Simulation summary

With r2SCAN meta-GGA, we obtain for NaYGeSe4 in P21 a crystal density of 4.26 g/cm^3, an E_compound − E_competing phases of 54 meV/atom and a cohesive energy per atom of 3.97 eV atom⁻¹.
With r2SCAN meta-GGA, we obtain for orthorhombic HfNbB4 in Immm an E_f of -0.9 eV atom⁻¹.
With r2SCAN+rVV10, we obtain for triclinic RbSi4(SeH)3Se7 in P1 a net magnetic moment μ of 0.0 μB per atom.
Calculations on trigonal KZn2As2 in P-3m1 with r2SCAN+rVV10 yield a volume per atom of 23 Å³ per atom.
Calculations on tetragonal Fe2PdCu in I4/mmm with r2SCAN meta-GGA yield an E_f of 0.0 eV atom⁻¹.
With r2SCAN meta-GGA, we obtain for Mo3Si4 in I4/mmm a crystal density of 6.94 g/cm^3, an E_compound − E_competing phases of 34 meV/atom, a cohesive energy per atom of 5.49 eV atom⁻¹ and a D(EF) of 0.24 per eV per atom.
With r2SCAN meta-GGA, we obtain for orthorhombic Al3PS3 in Pmm2 an effective mass of electrons of 0.40 m_e.
With HSE06 hybrid DFT, we obtain for SrNb2O6 in P21/c a computed min. direct gap of 4.53 eV. In experiments on SrNb2O6 (P21/c), the band gap is 4.18 eV (powder, UV-vis diffuse reflectance absorption edge).